{"compound": "zirconium gallium tin carbide (Zr4GaSnC2)", "space_group": "#187", "system": "Sn_Ga (q = 0), supercell of 32 atoms", "method": "HISS", "electronic density of states near the Fermi level (within about 0.4 eV) [states/eV per atom]": 0.261}
{"compound": "γ′-Ni3Al", "space_group": "#221", "method": "rev-vdW-DF2", "electronic density of states near the Fermi level (within about 0.4 eV) [states/eV per atom]": 0.960, "spin polarization near EF [%]": -22.62, "largest local magnetic moment (spin contribution) [μ_B]": 0.237, "experiment": "ordered moment = 0.075 μB (cubic Cu3Au type (L1_2), for Ni, magnetisation)"}
{"compound": "Ir-Cu-Al compound IrCu2Al3", "space_group": "#123", "system": "Ir_Cu (q = 0), supercell of 24 atoms", "method": "DFT (PBEsol)", "electronic density of states near the Fermi level (within about 0.4 eV) [states/eV per atom]": 0.297}
{"compound": "Ir8SiO15", "space_group": "#1", "system": "middle pair", "method": "DFT (PBEsol)", "electronic density of states near the Fermi level (within about 0.4 eV) [states/eV per atom]": 0.569, "pair association energy (negative favors association) [eV]": -0.571}
{"compound": "Zr6NO", "space_group": "R-3", "system": "Se substituting for N, 1 in 4", "method": "DFT (PBEsol)", "electronic density of states near the Fermi level (within about 0.4 eV) [states/eV per atom]": 0.676}
{"compound": "Mn3GeC", "space_group": "#140", "method": "HSE06 hybrid DFT", "remark": "doubtful: the result may owe much to the strain of another method's geometry", "electronic density of states near the Fermi level (within about 0.4 eV) [states/eV per atom]": 0.292, "spin polarization near EF [%]": -8.64, "largest local magnetic moment (spin contribution) [μ_B]": 3.192}
{"compound": "Nb-Au compound Nb2Au", "space_group": "#69", "method": "TPSS", "electronic density of states near the Fermi level (within about 0.4 eV) [states/eV per atom]": 0.673}
{"compound": "MnCoGe", "space_group": "P63/mmc", "system": "Ru substituting for Co, 1 in 12", "method": "optPBE-vdW", "electronic density of states near the Fermi level (within about 0.4 eV) [states/eV per atom]": 0.783, "spin polarization near EF [%]": -10.59, "net magnetic moment of the simulation cell (spin only) [μ_B]": 34.66, "largest local magnetic moment (spin contribution) [μ_B]": 2.515}
{"compound": "Ta3MoGa2C2", "space_group": "P3m1", "system": "Li substituting for Ga (next to 6 Ga and 6 Ta), 1 in 8", "method": "DFT (PBEsol)", "electronic density of states near the Fermi level (within about 0.4 eV) [states/eV per atom]": 0.410}
{"compound": "Ta-Ir-Rh-Zn compound TaIrRhZn", "space_group": "#119", "system": "Ta_Zn (q = 0), supercell of 32 atoms", "method": "r2SCAN+SOC", "electronic density of states near the Fermi level (within about 0.4 eV) [states/eV per atom]": 0.373}
{"compound": "Hf4Ti3CN6", "space_group": "#160", "system": "Mo_Hf (site 4 of 4), with 25% molybdenum", "method": "r2SCAN meta-GGA", "electronic density of states near the Fermi level (within about 0.4 eV) [states/eV per atom]": 0.405}
{"compound": "Zr-Rh-Co compound Zr4RhCo", "space_group": "#97", "system": "B_i (q = 0), supercell of 24 atoms", "method": "SOGGA", "electronic density of states near the Fermi level (within about 0.4 eV) [states/eV per atom]": 1.084}
{"compound": "titanium nickel silicide (TiNi3Si4)", "space_group": "#6", "system": "Ti_i (q = 0), supercell of 32 atoms", "method": "r2SCAN meta-GGA", "remark": "doubtful: a label or description may not fit the structure that was computed", "electronic density of states near the Fermi level (within about 0.4 eV) [states/eV per atom]": 0.466}
{"compound": "cerium copper germanide (CeCuGe)", "space_group": "#194", "system": "V_Ce (q = 0), supercell of 24 atoms", "method": "HSE06 hybrid DFT", "electronic density of states near the Fermi level (within about 0.4 eV) [states/eV per atom]": 0.427, "spin polarization near EF [%]": 8.55, "net magnetic moment of the simulation cell (spin only) [μ_B]": 6.146, "largest local magnetic moment (spin contribution) [μ_B]": 0.966}
{"compound": "molybdenum nickel phosphide (MoNiP)", "space_group": "#62", "system": "Cr_Mo, 1-in-8 replacement", "method": "DFT-LDA", "remark": "doubtful: the run may have ended in a false, metastable or unconverged electronic or spin state", "electronic density of states near the Fermi level (within about 0.4 eV) [states/eV per atom]": 0.813, "net magnetic moment of the simulation cell (spin only) [μ_B]": 0.000, "largest local magnetic moment (spin contribution) [μ_B]": 0.000}
{"compound": "Zr5S8", "space_group": "R-3m", "method": "r2SCAN+SOC", "remark": "doubtful", "electronic density of states near the Fermi level (within about 0.4 eV) [states/eV per atom]": 0.409}
{"compound": "HfAu2Al", "space_group": "Fm-3m", "system": "Zn substituting for Au, 1 in 16", "method": "DFT-LDA", "electronic density of states near the Fermi level (within about 0.4 eV) [states/eV per atom]": 0.329}
{"compound": "β-W", "system": "Mn_W (12-fold site), 1-in-32 replacement", "method": "AM05", "electronic density of states near the Fermi level (within about 0.4 eV) [states/eV per atom]": 0.487, "spin polarization near EF [%]": 5.25, "net magnetic moment of the simulation cell (spin only) [μ_B]": 0.957, "largest local magnetic moment (spin contribution) [μ_B]": 1.093}
{"compound": "Mn4AuC2As", "space_group": "#187", "system": "Re_Mn (site 1 of 2), 1-in-16 replacement", "method": "r2SCAN meta-GGA", "electronic density of states near the Fermi level (within about 0.4 eV) [states/eV per atom]": 0.430, "spin polarization near EF [%]": -18.21, "net magnetic moment of the simulation cell (spin only) [μ_B]": 39.71, "largest local magnetic moment (spin contribution) [μ_B]": 2.929}
{"compound": "niobium silicide (Nb10Si7)", "space_group": "#162", "method": "HISS", "electronic density of states near the Fermi level (within about 0.4 eV) [states/eV per atom]": 0.365}
{"compound": "A15 Nb3Sn", "method": "r2SCAN meta-GGA", "electronic density of states near the Fermi level (within about 0.4 eV) [states/eV per atom]": 1.109}
{"compound": "HfRhCoIn", "space_group": "I-4m2", "system": "Ni substituting for Co, 1 in 8", "method": "DFT (PBEsol)", "electronic density of states near the Fermi level (within about 0.4 eV) [states/eV per atom]": 0.595, "spin polarization near EF [%]": 4.15, "net magnetic moment of the simulation cell (spin only) [μ_B]": 2.034, "largest local magnetic moment (spin contribution) [μ_B]": 1.030}
{"compound": "zirconium indium nitride (Zr4InN2)", "space_group": "#63", "method": "r2SCAN meta-GGA", "electronic density of states near the Fermi level (within about 0.4 eV) [states/eV per atom]": 0.366}
{"compound": "ordered Ta0.8Nb0.2N", "space_group": "#8", "method": "r2SCAN+SOC", "electronic density of states near the Fermi level (within about 0.4 eV) [states/eV per atom]": 0.042}
{"compound": "Mg-Ir-Zn compound Mg6IrZn", "space_group": "#139", "system": "Pt_Ir, with 20% platinum", "method": "LDA (VWN)", "electronic density of states near the Fermi level (within about 0.4 eV) [states/eV per atom]": 0.325}
{"compound": "Zr-Ti-Sn compound Zr2TiSn", "space_group": "#123", "system": "Ti_Sn (q = 0), supercell of 32 atoms", "method": "rMS-RPBEl", "electronic density of states near the Fermi level (within about 0.4 eV) [states/eV per atom]": 1.185}
{"compound": "Sr-Zn compound SrZn3", "space_group": "#12", "system": "(100) slab, slab thickness = 6.1 Å", "method": "DFT (PBEsol)", "electronic density of states near the Fermi level (within about 0.4 eV) [states/eV per atom]": 0.612}
{"compound": "Au3InSbBi", "space_group": "#11", "method": "GAM", "electronic density of states near the Fermi level (within about 0.4 eV) [states/eV per atom]": 0.422}
{"compound": "Ba3MnSb2O6", "space_group": "#147", "system": "Cs_Ba (9-fold site), 1-in-9 replacement", "method": "DFT (PBEsol)", "electronic density of states near the Fermi level (within about 0.4 eV) [states/eV per atom]": 0.210, "spin polarization near EF [%]": 5.26, "net magnetic moment of the simulation cell (spin only) [μ_B]": 12.79, "largest local magnetic moment (spin contribution) [μ_B]": 3.908}
{"compound": "Nb-Mo-Co compound NbMoCo4", "space_group": "#187", "method": "BEEF-vdW", "remark": "doubtful: the cells may be in different spin or electronic states, so their differences needn't come from the stated change", "electronic density of states near the Fermi level (within about 0.4 eV) [states/eV per atom]": 1.581}
{"compound": "cobalt nickel boride (CoNiB)", "space_group": "#43", "system": "Ga_Co, 1-in-8 replacement", "method": "r2SCAN meta-GGA", "electronic density of states near the Fermi level (within about 0.4 eV) [states/eV per atom]": 0.654}
{"compound": "Cr-Pt compound CrPt7", "space_group": "#225", "system": "Mn_Cr, 1-in-4 replacement", "method": "DFT (PBEsol)", "electronic density of states near the Fermi level (within about 0.4 eV) [states/eV per atom]": 1.265, "spin polarization near EF [%]": 21.49, "net magnetic moment of the simulation cell (spin only) [μ_B]": 15.73, "largest local magnetic moment (spin contribution) [μ_B]": 3.930}